Relaxed structures from a DFT study of Gd on Mo's site in MoTe2 (P63/mmc)

They can include metastable forms and reference structures, such as a clean host or a free molecule. Learned potentials proposed many of the starting structures, and made any amorphous part.

A periodic cell (GdMo17Te36, charge -1, atomic moments summing to 1.7 μB), relaxed in r2SCAN+rVV10 with forces of up to 0.12 eV/Å left:
54
Lattice="10.6266 0 0 5.3133 9.2029 0 0 0 14.1809" pbc="T T T"
Te 1.946 0.923 1.644
Te 8.703 0.936 1.648
Te 10.627 4.3 1.648
Te 5.324 1 1.678
Te 8.888 7.178 1.693
Te 12.377 7.183 1.681
Te 3.506 4.07 1.792
Te 7.11 4.075 1.79
Te 5.312 7.189 1.796
Mo 3.657 1.968 3.541
Mo 6.984 1.975 3.543
Gd 10.637 2.052 3.542
Mo 5.301 5.101 3.542
Mo 8.848 5.237 3.544
Mo 12.391 5.252 3.542
Mo 7.193 8.117 3.541
Mo 14.054 8.131 3.541
Mo 10.633 8.186 3.542
Te 3.506 4.07 5.292
Te 7.109 4.074 5.294
Te 5.313 7.188 5.289
Te 1.948 0.922 5.436
Te 8.703 0.936 5.436
Te 5.323 0.998 5.405
Te 10.627 4.297 5.44
Te 8.888 7.179 5.391
Te 12.379 7.182 5.403
Te 3.544 2.046 8.839
Te 7.081 2.046 8.84
Te 10.625 2.045 8.835
Te 5.312 5.113 8.829
Te 8.851 5.111 8.838
Te 12.399 5.111 8.837
Te 7.081 8.178 8.839
Te 10.624 8.181 8.84
Te 14.169 8.179 8.838
Mo 1.776 1.027 10.632
Mo 5.317 1.027 10.634
Mo 8.86 1.027 10.632
Mo 3.552 4.097 10.632
Mo 7.081 4.097 10.632
Mo 10.63 4.095 10.632
Mo 5.316 7.155 10.632
Mo 8.858 7.161 10.632
Mo 12.402 7.161 10.631
Te 3.542 2.046 12.427
Te 7.083 2.046 12.427
Te 10.626 2.044 12.428
Te 5.312 5.112 12.435
Te 8.851 5.111 12.425
Te 12.4 5.112 12.425
Te 7.081 8.178 12.426
Te 10.626 8.177 12.425
Te 14.168 8.177 12.424

A periodic cell (GdMo17Te36, charge +1), relaxed in r2SCAN+rVV10 with forces of up to 0.14 eV/Å left:
54
Lattice="10.6266 0 0 5.3133 9.2029 0 0 0 14.1809" pbc="T T T"
Te 1.983 0.915 1.662
Te 8.682 0.92 1.68
Te 5.343 1.013 1.671
Te 10.642 4.341 1.657
Te 8.918 7.197 1.718
Te 12.399 7.193 1.671
Te 3.497 4.066 1.802
Te 7.115 4.079 1.837
Te 5.317 7.183 1.835
Gd 10.652 2.068 3.526
Mo 3.716 1.982 3.579
Mo 6.933 1.96 3.595
Mo 5.271 5.085 3.585
Mo 8.864 5.268 3.585
Mo 12.434 5.3 3.579
Mo 7.217 8.111 3.581
Mo 14.021 8.086 3.593
Mo 10.68 8.213 3.578
Te 7.123 4.082 5.324
Te 5.324 7.193 5.323
Te 1.945 0.93 5.433
Te 8.722 0.941 5.428
Te 3.489 4.061 5.351
Te 10.634 4.301 5.438
Te 8.917 7.199 5.434
Te 5.322 1.009 5.483
Te 12.386 7.177 5.485
Te 3.528 2.036 8.819
Te 7.077 2.037 8.815
Te 10.62 2.038 8.804
Te 5.305 5.105 8.798
Te 8.843 5.098 8.814
Te 12.386 5.098 8.819
Te 7.07 8.174 8.816
Te 10.615 8.175 8.821
Te 14.161 8.173 8.813
Mo 1.76 1.022 10.607
Mo 5.31 1.023 10.599
Mo 8.856 1.021 10.6
Mo 3.544 4.09 10.598
Mo 7.069 4.09 10.598
Mo 10.62 4.084 10.605
Mo 5.308 7.145 10.595
Mo 8.846 7.151 10.596
Mo 12.393 7.154 10.596
Te 3.536 2.046 12.396
Te 7.077 2.043 12.393
Te 10.616 2.04 12.413
Te 5.305 5.108 12.409
Te 8.838 5.107 12.396
Te 12.395 5.108 12.393
Te 7.07 8.165 12.395
Te 10.617 8.173 12.393
Te 14.164 8.17 12.392

A periodic cell (GdMo17Te36, charge +1, atomic moments summing to 1.8 μB), relaxed in r2SCAN+rVV10:
54
Lattice="10.6266 0 0 5.3133 9.2029 0 0 0 14.1809" pbc="T T T"
Te 1.951 0.915 1.659
Te 8.695 0.93 1.657
Te 5.322 1.007 1.74
Te 10.623 4.314 1.661
Te 8.883 7.177 1.736
Te 12.387 7.18 1.738
Te 3.508 4.072 1.836
Te 7.102 4.079 1.828
Te 5.311 7.179 1.829
Gd 10.633 2.053 3.538
Mo 3.631 1.968 3.605
Mo 7 1.981 3.6
Mo 5.304 5.106 3.593
Mo 8.855 5.231 3.596
Mo 12.377 5.231 3.606
Mo 7.187 8.12 3.595
Mo 14.069 8.136 3.603
Mo 10.636 8.185 3.59
Te 3.513 4.073 5.35
Te 5.316 7.182 5.349
Te 5.33 1 5.439
Te 7.105 4.08 5.35
Te 8.886 7.178 5.441
Te 12.385 7.185 5.443
Te 1.916 0.932 5.463
Te 8.741 0.956 5.468
Te 10.621 4.269 5.467
Te 3.538 2.042 8.8
Te 7.084 2.045 8.8
Te 10.626 2.046 8.798
Te 5.309 5.11 8.79
Te 8.854 5.11 8.799
Te 12.394 5.111 8.8
Te 7.082 8.18 8.802
Te 10.626 8.179 8.8
Te 14.17 8.181 8.801
Mo 1.773 1.027 10.588
Mo 5.317 1.026 10.581
Mo 8.862 1.028 10.587
Mo 3.549 4.095 10.579
Mo 7.081 4.097 10.58
Mo 10.63 4.095 10.588
Mo 5.317 7.154 10.581
Mo 8.858 7.161 10.582
Mo 12.401 7.161 10.582
Te 3.545 2.049 12.384
Te 7.082 2.049 12.383
Te 10.626 2.046 12.394
Te 5.312 5.111 12.392
Te 8.849 5.114 12.384
Te 12.403 5.114 12.385
Te 7.082 8.174 12.384
Te 10.627 8.18 12.387
Te 14.171 8.175 12.383

A periodic cell (GdMo17Te36, atomic moments summing to 0.9 μB), relaxed in r2SCAN+rVV10 with forces of up to 0.11 eV/Å left:
54
Lattice="10.6266 0 0 5.3133 9.2029 0 0 0 14.1809" pbc="T T T"
Te 1.944 0.928 1.642
Te 5.326 0.999 1.643
Te 10.63 4.301 1.644
Te 12.376 7.187 1.64
Te 8.698 0.932 1.657
Te 8.889 7.18 1.703
Te 3.485 4.061 1.776
Te 7.09 4.073 1.794
Te 5.297 7.179 1.794
Mo 6.935 1.948 3.541
Mo 3.701 1.965 3.541
Gd 10.644 2.061 3.537
Mo 5.26 5.089 3.542
Mo 8.848 5.236 3.544
Mo 12.409 5.297 3.543
Mo 7.186 8.116 3.541
Mo 14.006 8.095 3.541
Mo 10.663 8.203 3.542
Te 3.487 4.061 5.309
Te 7.089 4.069 5.29
Te 5.297 7.181 5.292
Te 1.946 0.929 5.437
Te 8.697 0.931 5.425
Te 5.327 0.998 5.441
Te 10.63 4.296 5.442
Te 8.889 7.18 5.383
Te 12.378 7.186 5.445
Te 3.543 2.048 8.847
Te 7.083 2.049 8.845
Te 10.627 2.045 8.836
Te 5.311 5.112 8.827
Te 8.849 5.112 8.842
Te 12.4 5.112 8.846
Te 7.08 8.176 8.843
Te 10.624 8.181 8.849
Te 14.172 8.181 8.843
Mo 1.773 1.025 10.634
Mo 5.317 1.029 10.635
Mo 8.861 1.028 10.634
Mo 3.553 4.098 10.634
Mo 7.078 4.099 10.634
Mo 10.628 4.094 10.634
Mo 5.315 7.151 10.633
Mo 8.854 7.158 10.633
Mo 12.403 7.161 10.632
Te 3.542 2.049 12.422
Te 7.085 2.049 12.424
Te 10.626 2.045 12.432
Te 5.312 5.112 12.44
Te 8.849 5.112 12.424
Te 12.401 5.113 12.421
Te 7.08 8.175 12.424
Te 10.625 8.178 12.419
Te 14.171 8.178 12.422

A periodic cell (GdMo17Te36, charge -3), relaxed in r2SCAN+rVV10 with forces of up to 0.10 eV/Å left:
54
Lattice="10.6266 0 0 5.3133 9.2029 0 0 0 14.1809" pbc="T T T"
Te 1.934 0.939 1.626
Te 8.733 0.952 1.64
Te 10.636 4.277 1.628
Te 5.337 1.016 1.71
Te 8.885 7.177 1.746
Te 12.403 7.186 1.716
Te 3.523 4.078 1.81
Te 7.116 4.088 1.788
Te 5.326 7.187 1.789
Mo 3.618 1.963 3.544
Mo 7.029 2.002 3.544
Gd 10.638 2.049 3.542
Mo 5.327 5.121 3.544
Mo 8.886 5.182 3.543
Mo 12.364 5.215 3.543
Mo 7.157 8.168 3.544
Mo 10.653 8.199 3.545
Mo 14.11 8.152 3.548
Te 3.522 4.079 5.278
Te 7.117 4.088 5.297
Te 5.327 7.186 5.305
Te 8.885 7.176 5.342
Te 5.337 1.015 5.38
Te 12.402 7.183 5.374
Te 1.933 0.939 5.458
Te 8.73 0.949 5.455
Te 10.636 4.272 5.458
Te 3.558 2.054 8.837
Te 7.095 2.053 8.839
Te 10.64 2.054 8.837
Te 5.325 5.121 8.824
Te 8.864 5.12 8.836
Te 12.412 5.12 8.835
Te 7.094 8.183 8.835
Te 10.636 8.188 8.836
Te 14.183 8.188 8.835
Mo 1.792 1.031 10.633
Mo 5.329 1.034 10.637
Mo 8.872 1.034 10.635
Mo 3.565 4.105 10.635
Mo 7.093 4.105 10.635
Mo 10.643 4.107 10.637
Mo 5.329 7.16 10.635
Mo 8.869 7.167 10.635
Mo 12.414 7.168 10.633
Te 3.555 2.053 12.436
Te 7.097 2.053 12.436
Te 10.641 2.053 12.433
Te 5.326 5.119 12.446
Te 8.861 5.12 12.435
Te 12.414 5.121 12.433
Te 7.094 8.185 12.434
Te 10.637 8.184 12.435
Te 14.181 8.186 12.432

A periodic cell (GdMo17Te36, charge -2, atomic moments summing to 0.9 μB), relaxed in r2SCAN+rVV10:
54
Lattice="10.6266 0 0 5.3133 9.2029 0 0 0 14.1809" pbc="T T T"
Te 1.922 0.94 1.639
Te 8.724 0.947 1.623
Te 10.629 4.275 1.637
Te 5.349 1.005 1.679
Te 8.875 7.177 1.749
Te 12.4 7.205 1.687
Te 3.489 4.06 1.817
Te 7.093 4.081 1.782
Te 5.311 7.166 1.776
Mo 3.66 1.919 3.542
Mo 7.011 1.996 3.542
Gd 10.61 2.044 3.543
Mo 5.301 5.106 3.542
Mo 8.862 5.174 3.542
Mo 12.349 5.275 3.543
Mo 14.105 8.137 3.544
Mo 7.128 8.155 3.543
Mo 10.662 8.209 3.542
Te 3.489 4.059 5.267
Te 7.094 4.08 5.301
Te 5.311 7.165 5.311
Te 8.875 7.176 5.336
Te 1.924 0.939 5.446
Te 5.35 1.003 5.405
Te 12.4 7.203 5.399
Te 8.724 0.946 5.464
Te 10.629 4.274 5.451
Te 3.546 2.047 8.838
Te 7.084 2.049 8.84
Te 10.628 2.047 8.834
Te 5.31 5.111 8.822
Te 8.849 5.113 8.836
Te 12.401 5.114 8.836
Te 7.081 8.175 8.837
Te 10.624 8.18 8.837
Te 14.172 8.18 8.837
Mo 1.776 1.024 10.63
Mo 5.318 1.025 10.633
Mo 8.861 1.027 10.631
Mo 3.551 4.097 10.632
Mo 7.077 4.098 10.632
Mo 10.629 4.098 10.632
Mo 5.315 7.149 10.631
Mo 8.856 7.16 10.631
Mo 12.401 7.162 10.63
Te 3.545 2.046 12.426
Te 7.086 2.048 12.426
Te 10.629 2.046 12.428
Te 5.31 5.11 12.441
Te 8.85 5.113 12.426
Te 12.402 5.114 12.424
Te 7.081 8.176 12.426
Te 10.625 8.178 12.426
Te 14.172 8.178 12.423

A periodic cell (GdMo37Te76, atomic moments summing to 0.9 μB), relaxed in r2SCAN+rVV10:
114
Lattice="-12.3977 -9.2029 0 -14.1688 6.1353 0 -7.0844 0 -14.1809" pbc="T T T"
Te -17.54 -8.276 -12.491
Te -19.485 -4.862 -12.516
Te -17.706 -1.954 -12.463
Te -21.273 -1.936 -12.478
Te -9.074 0.895 -12.513
Te -15.945 1.027 -12.45
Te -12.499 0.983 -12.477
Te -26.528 -5.124 -12.436
Te -22.969 -5.15 -12.378
Te -15.983 -5.133 -12.409
Te -28.256 -2.078 -12.444
Te -24.759 -2.058 -12.443
Te -14.202 -2.08 -12.43
Te -10.707 -2.11 -12.447
Te -26.59 0.99 -12.441
Te -23.039 1.05 -12.436
Te -19.495 1.06 -12.435
Te -17.655 4.042 -12.448
Te -21.263 4.13 -12.407
Mo -15.836 -7.217 -10.636
Gd -19.53 -7.125 -10.636
Mo -28.297 -4.12 -10.637
Mo -24.767 -4.092 -10.636
Mo -14.195 -4.131 -10.636
Mo -21.247 -3.895 -10.638
Mo -17.685 -3.936 -10.638
Mo -8.969 -1.116 -10.634
Mo -26.517 -1.045 -10.636
Mo -23.024 -0.988 -10.636
Mo -19.493 -0.984 -10.638
Mo -15.948 -0.999 -10.639
Mo -12.445 -1.034 -10.637
Mo -10.789 1.935 -10.635
Mo -24.837 2.01 -10.635
Mo -17.697 2.029 -10.638
Mo -14.188 2.03 -10.637
Mo -21.268 2.077 -10.636
Mo -19.385 5.056 -10.635
Te -22.967 -5.147 -8.894
Te -15.982 -5.131 -8.863
Te -21.262 4.129 -8.863
Te -17.54 -8.275 -8.78
Te -12.421 -5.147 -8.831
Te -19.484 -4.859 -8.758
Te -28.255 -2.078 -8.829
Te -24.758 -2.058 -8.829
Te -14.203 -2.078 -8.846
Te -10.709 -2.109 -8.825
Te -17.704 -1.953 -8.814
Te -21.27 -1.938 -8.796
Te -9.073 0.897 -8.758
Te -15.945 1.025 -8.826
Te -12.499 0.982 -8.795
Te -23.037 1.05 -8.835
Te -19.494 1.058 -8.84
Te -17.652 4.04 -8.826
Te -14.132 4.079 -8.836
Te -19.481 -7.156 -5.359
Te -15.929 -7.159 -5.342
Te -12.395 -7.159 -5.327
Te -24.794 -4.087 -5.338
Te -21.259 -4.084 -5.345
Te -17.703 -4.085 -5.347
Te -14.165 -4.091 -5.339
Te -10.629 -4.094 -5.335
Te -23.028 -1.022 -5.331
Te -19.481 -1.021 -5.341
Te -15.936 -1.02 -5.34
Te -12.398 -1.024 -5.34
Te -8.857 -1.031 -5.346
Te -5.31 -1.029 -5.347
Te -21.255 2.044 -5.344
Te -17.71 2.043 -5.34
Te -14.17 2.05 -5.339
Te -10.634 2.048 -5.347
Te -15.937 5.114 -5.337
Mo -19.479 -5.109 -3.557
Mo -8.856 1.023 -3.559
Mo -5.314 1.022 -3.557
Mo -14.168 -8.182 -3.535
Mo -23.024 -5.113 -3.546
Mo -15.938 -5.11 -3.548
Mo -12.398 -5.112 -3.534
Mo -8.852 -5.11 -3.54
Mo -24.793 -2.046 -3.531
Mo -21.251 -2.043 -3.543
Mo -17.708 -2.043 -3.546
Mo -14.169 -2.044 -3.544
Mo -10.626 -2.045 -3.545
Mo -7.084 -2.049 -3.548
Mo -19.483 1.024 -3.545
Mo -15.939 1.025 -3.543
Mo -12.401 1.025 -3.545
Mo -17.71 4.089 -3.545
Mo -14.167 4.09 -3.54
Te -15.949 -7.155 -1.752
Te -21.248 -4.093 -1.752
Te -17.711 -4.092 -1.752
Te -8.852 -1.018 -1.756
Te -5.314 -1.02 -1.754
Te -10.623 2.041 -1.755
Te -7.086 2.048 -1.765
Te -12.397 -7.159 -1.733
Te -24.791 -4.096 -1.741
Te -14.174 -4.088 -1.745
Te -10.621 -4.086 -1.744
Te -7.084 -4.09 -1.745
Te -23.018 -1.022 -1.74
Te -19.478 -1.022 -1.749
Te -15.941 -1.021 -1.748
Te -12.397 -1.021 -1.748
Te -17.712 2.045 -1.749
Te -14.168 2.047 -1.743
Te -15.942 5.106 -1.743

A periodic cell (GdMo37Te76, charge -1, atomic moments summing to 1.7 μB), relaxed in r2SCAN+rVV10:
114
Lattice="-12.3977 -9.2029 0 -14.1688 6.1353 0 -7.0844 0 -14.1809" pbc="T T T"
Te -17.513 -8.293 -12.515
Te -19.495 -4.88 -12.527
Te -28.245 -2.089 -12.476
Te -17.714 -1.949 -12.473
Te -9.037 0.919 -12.512
Te -17.648 4.043 -12.462
Te -26.538 -5.128 -12.432
Te -23.004 -5.124 -12.413
Te -16.007 -5.143 -12.371
Te -14.208 -2.07 -12.436
Te -10.705 -2.1 -12.446
Te -24.768 -2.047 -12.433
Te -21.273 -1.965 -12.446
Te -26.6 0.996 -12.439
Te -15.947 1.022 -12.445
Te -12.465 0.997 -12.442
Te -23.047 1.055 -12.441
Te -19.502 1.063 -12.431
Te -21.266 4.138 -12.393
Mo -15.781 -7.266 -10.636
Gd -19.473 -7.133 -10.635
Mo -28.305 -4.105 -10.637
Mo -24.779 -4.093 -10.636
Mo -14.189 -4.107 -10.635
Mo -21.29 -3.969 -10.635
Mo -17.745 -3.904 -10.634
Mo -8.985 -1.077 -10.635
Mo -26.544 -1.043 -10.636
Mo -23.03 -0.969 -10.635
Mo -19.482 -0.978 -10.635
Mo -15.956 -1.007 -10.636
Mo -12.449 -1.048 -10.636
Mo -24.844 2.015 -10.635
Mo -17.7 2.037 -10.636
Mo -14.198 2.03 -10.635
Mo -10.722 2.005 -10.636
Mo -21.28 2.07 -10.635
Mo -19.362 5.024 -10.635
Te -23.005 -5.125 -8.86
Te -16.005 -5.145 -8.901
Te -21.266 4.138 -8.876
Te -17.511 -8.292 -8.757
Te -12.431 -5.14 -8.831
Te -28.245 -2.089 -8.797
Te -14.208 -2.069 -8.836
Te -10.706 -2.1 -8.824
Te -24.768 -2.048 -8.838
Te -21.273 -1.966 -8.824
Te -17.714 -1.947 -8.798
Te -9.037 0.919 -8.759
Te -15.947 1.021 -8.827
Te -12.464 0.997 -8.829
Te -23.046 1.056 -8.829
Te -19.503 1.063 -8.839
Te -17.647 4.043 -8.811
Te -14.141 4.076 -8.84
Te -19.494 -4.88 -8.741
Te -19.48 -7.158 -5.357
Te -15.93 -7.155 -5.34
Te -12.395 -7.159 -5.329
Te -24.796 -4.087 -5.341
Te -21.259 -4.085 -5.345
Te -17.704 -4.085 -5.347
Te -14.168 -4.091 -5.341
Te -10.631 -4.093 -5.339
Te -23.027 -1.023 -5.338
Te -19.482 -1.02 -5.343
Te -15.936 -1.019 -5.339
Te -12.399 -1.024 -5.343
Te -8.856 -1.029 -5.346
Te -5.312 -1.029 -5.343
Te -21.255 2.045 -5.345
Te -17.712 2.044 -5.339
Te -14.171 2.048 -5.341
Te -10.632 2.047 -5.347
Te -15.939 5.114 -5.336
Mo -19.48 -5.11 -3.556
Mo -8.856 1.022 -3.557
Mo -5.312 1.022 -3.553
Mo -14.168 -8.182 -3.534
Mo -23.026 -5.113 -3.546
Mo -15.94 -5.109 -3.544
Mo -12.399 -5.111 -3.535
Mo -8.854 -5.111 -3.546
Mo -24.792 -2.047 -3.534
Mo -21.252 -2.043 -3.545
Mo -17.709 -2.043 -3.546
Mo -14.168 -2.045 -3.543
Mo -10.627 -2.045 -3.546
Mo -7.084 -2.049 -3.545
Mo -19.485 1.023 -3.545
Mo -15.939 1.025 -3.542
Mo -12.4 1.023 -3.546
Mo -17.711 4.088 -3.542
Mo -14.168 4.089 -3.543
Te -21.25 -4.093 -1.753
Te -8.853 -1.018 -1.755
Te -10.624 2.041 -1.754
Te -7.085 2.048 -1.761
Te -15.947 -7.155 -1.747
Te -12.396 -7.158 -1.734
Te -24.794 -4.097 -1.744
Te -17.713 -4.09 -1.749
Te -14.174 -4.087 -1.743
Te -10.621 -4.086 -1.745
Te -7.086 -4.091 -1.745
Te -23.018 -1.018 -1.744
Te -19.479 -1.022 -1.749
Te -15.94 -1.021 -1.746
Te -12.397 -1.021 -1.748
Te -5.315 -1.02 -1.749
Te -17.714 2.044 -1.747
Te -14.168 2.047 -1.744
Te -15.941 5.107 -1.742

A periodic cell (GdMo37Te76, atomic moments summing to 0.9 μB), relaxed in r2SCAN+rVV10:
114
Lattice="-12.3977 -9.2029 0 -14.1688 6.1353 0 -7.0844 0 -14.1809" pbc="T T T"
Te -17.514 -8.293 -12.518
Te -19.489 -4.877 -12.516
Te -28.252 -2.082 -12.464
Te -10.713 -2.107 -12.467
Te -17.708 -1.956 -12.469
Te -21.271 -1.944 -12.467
Te -9.067 0.901 -12.513
Te -12.489 0.982 -12.474
Te -17.645 4.04 -12.472
Te -26.537 -5.123 -12.434
Te -22.984 -5.136 -12.39
Te -15.984 -5.136 -12.394
Te -14.203 -2.072 -12.433
Te -24.766 -2.049 -12.44
Te -26.59 0.996 -12.436
Te -15.946 1.024 -12.443
Te -23.044 1.053 -12.44
Te -19.495 1.059 -12.433
Te -21.26 4.138 -12.39
Gd -19.487 -7.156 -10.637
Mo -15.799 -7.233 -10.636
Mo -28.314 -4.111 -10.636
Mo -24.779 -4.089 -10.637
Mo -14.185 -4.113 -10.635
Mo -21.261 -3.915 -10.637
Mo -17.708 -3.924 -10.635
Mo -9.01 -1.114 -10.637
Mo -26.534 -1.045 -10.635
Mo -23.029 -0.98 -10.635
Mo -19.484 -0.986 -10.636
Mo -15.951 -1.007 -10.637
Mo -12.437 -1.039 -10.637
Mo -24.835 2.025 -10.635
Mo -17.701 2.046 -10.637
Mo -14.184 2.033 -10.637
Mo -10.786 1.959 -10.638
Mo -21.275 2.064 -10.636
Mo -19.343 5.029 -10.636
Te -22.986 -5.137 -8.885
Te -15.983 -5.137 -8.876
Te -21.261 4.139 -8.882
Te -17.514 -8.293 -8.755
Te -12.421 -5.141 -8.832
Te -19.49 -4.878 -8.756
Te -28.252 -2.083 -8.808
Te -24.765 -2.051 -8.832
Te -14.202 -2.07 -8.839
Te -10.712 -2.105 -8.805
Te -17.707 -1.956 -8.803
Te -21.27 -1.945 -8.804
Te -9.068 0.902 -8.762
Te -15.946 1.024 -8.831
Te -12.488 0.984 -8.801
Te -23.042 1.053 -8.83
Te -19.495 1.059 -8.84
Te -17.645 4.04 -8.8
Te -14.14 4.08 -8.839
Te -19.481 -7.157 -5.357
Te -15.93 -7.156 -5.34
Te -12.396 -7.158 -5.328
Te -24.794 -4.087 -5.34
Te -21.259 -4.085 -5.345
Te -17.704 -4.085 -5.346
Te -14.167 -4.091 -5.34
Te -10.63 -4.093 -5.337
Te -23.027 -1.022 -5.337
Te -19.481 -1.02 -5.342
Te -15.936 -1.019 -5.339
Te -12.398 -1.024 -5.339
Te -8.856 -1.03 -5.345
Te -5.312 -1.029 -5.344
Te -21.255 2.046 -5.346
Te -17.711 2.044 -5.34
Te -14.171 2.049 -5.34
Te -10.633 2.048 -5.346
Te -15.938 5.115 -5.337
Mo -19.48 -5.109 -3.557
Mo -8.856 1.022 -3.558
Mo -5.313 1.022 -3.555
Mo -14.168 -8.181 -3.534
Mo -23.025 -5.113 -3.546
Mo -15.939 -5.109 -3.545
Mo -12.399 -5.111 -3.534
Mo -8.853 -5.111 -3.545
Mo -24.792 -2.047 -3.535
Mo -21.252 -2.043 -3.545
Mo -17.709 -2.043 -3.546
Mo -14.169 -2.045 -3.543
Mo -10.626 -2.045 -3.544
Mo -7.084 -2.049 -3.546
Mo -19.484 1.024 -3.546
Mo -15.939 1.025 -3.543
Mo -12.4 1.024 -3.545
Mo -17.71 4.089 -3.545
Mo -14.167 4.09 -3.544
Te -21.249 -4.092 -1.754
Te -17.712 -4.091 -1.75
Te -19.48 -1.021 -1.75
Te -8.853 -1.018 -1.754
Te -5.315 -1.02 -1.753
Te -10.624 2.042 -1.755
Te -7.086 2.048 -1.763
Te -15.948 -7.155 -1.75
Te -12.396 -7.158 -1.734
Te -24.793 -4.097 -1.745
Te -14.174 -4.087 -1.743
Te -10.621 -4.087 -1.746
Te -7.085 -4.091 -1.746
Te -23.018 -1.019 -1.745
Te -15.941 -1.02 -1.747
Te -12.397 -1.021 -1.748
Te -17.713 2.045 -1.749
Te -14.168 2.047 -1.744
Te -15.94 5.106 -1.744

A periodic cell (GdMo37Te76, charge -3), relaxed in r2SCAN+rVV10:
114
Lattice="-12.3977 -9.2029 0 -14.1688 6.1353 0 -7.0844 0 -14.1809" pbc="T T T"
Te -17.54 -8.279 -12.539
Te -19.487 -4.914 -12.537
Te -9.034 0.918 -12.535
Te -26.531 -5.13 -12.434
Te -22.983 -5.137 -12.394
Te -15.987 -5.141 -12.389
Te -28.275 -2.078 -12.446
Te -24.765 -2.055 -12.432
Te -14.201 -2.073 -12.433
Te -10.687 -2.091 -12.44
Te -21.264 -1.977 -12.443
Te -17.711 -1.983 -12.446
Te -26.593 0.994 -12.433
Te -15.942 1.023 -12.446
Te -12.457 0.99 -12.446
Te -23.04 1.05 -12.432
Te -19.491 1.059 -12.435
Te -21.26 4.132 -12.396
Te -17.662 4.056 -12.441
Gd -19.481 -7.161 -10.634
Mo -15.839 -7.224 -10.636
Mo -28.293 -4.115 -10.636
Mo -24.775 -4.097 -10.636
Mo -14.184 -4.109 -10.635
Mo -21.254 -3.977 -10.636
Mo -17.72 -3.975 -10.635
Mo -26.534 -1.053 -10.636
Mo -8.954 -1.085 -10.636
Mo -23.024 -0.982 -10.635
Mo -19.483 -0.975 -10.637
Mo -15.945 -0.998 -10.637
Mo -12.442 -1.048 -10.636
Mo -24.84 2.02 -10.635
Mo -17.691 2.03 -10.637
Mo -14.191 2.028 -10.636
Mo -10.73 1.985 -10.636
Mo -21.263 2.062 -10.636
Mo -19.394 5.056 -10.637
Te -22.983 -5.138 -8.878
Te -15.986 -5.141 -8.881
Te -21.259 4.132 -8.877
Te -12.423 -5.143 -8.837
Te -28.274 -2.079 -8.827
Te -24.765 -2.055 -8.838
Te -14.201 -2.071 -8.84
Te -10.687 -2.09 -8.83
Te -21.262 -1.978 -8.829
Te -17.71 -1.982 -8.828
Te -15.943 1.022 -8.829
Te -12.456 0.991 -8.826
Te -23.039 1.051 -8.838
Te -19.491 1.059 -8.838
Te -17.661 4.055 -8.832
Te -14.134 4.074 -8.838
Te -17.539 -8.282 -8.732
Te -19.486 -4.912 -8.734
Te -9.033 0.918 -8.736
Te -19.481 -7.157 -5.357
Te -15.932 -7.154 -5.344
Te -12.397 -7.158 -5.332
Te -24.794 -4.088 -5.343
Te -21.26 -4.085 -5.346
Te -17.704 -4.086 -5.348
Te -14.167 -4.089 -5.344
Te -10.631 -4.093 -5.342
Te -23.026 -1.023 -5.34
Te -19.482 -1.021 -5.345
Te -15.938 -1.021 -5.341
Te -12.398 -1.025 -5.345
Te -8.854 -1.03 -5.348
Te -5.314 -1.029 -5.346
Te -21.254 2.045 -5.347
Te -17.712 2.045 -5.342
Te -14.17 2.047 -5.344
Te -10.631 2.05 -5.348
Te -15.941 5.114 -5.342
Mo -19.481 -5.108 -3.555
Mo -8.857 1.021 -3.557
Mo -5.312 1.022 -3.554
Mo -14.17 -8.182 -3.535
Mo -23.026 -5.111 -3.542
Mo -15.939 -5.109 -3.545
Mo -12.399 -5.11 -3.536
Mo -8.854 -5.111 -3.547
Mo -24.793 -2.047 -3.535
Mo -21.253 -2.043 -3.544
Mo -17.71 -2.044 -3.545
Mo -14.169 -2.045 -3.543
Mo -10.627 -2.045 -3.545
Mo -7.084 -2.049 -3.543
Mo -19.484 1.023 -3.545
Mo -15.94 1.025 -3.543
Mo -12.4 1.023 -3.547
Mo -17.712 4.089 -3.544
Mo -14.168 4.089 -3.546
Te -8.854 -1.02 -1.751
Te -10.624 2.042 -1.752
Te -7.084 2.047 -1.76
Te -15.947 -7.153 -1.747
Te -12.397 -7.157 -1.734
Te -24.796 -4.096 -1.741
Te -21.249 -4.091 -1.747
Te -17.711 -4.091 -1.746
Te -14.172 -4.088 -1.741
Te -10.62 -4.088 -1.743
Te -7.085 -4.093 -1.742
Te -23.02 -1.018 -1.742
Te -19.479 -1.022 -1.746
Te -15.94 -1.02 -1.745
Te -12.397 -1.02 -1.745
Te -5.314 -1.02 -1.747
Te -17.712 2.045 -1.746
Te -14.167 2.047 -1.743
Te -15.939 5.107 -1.742
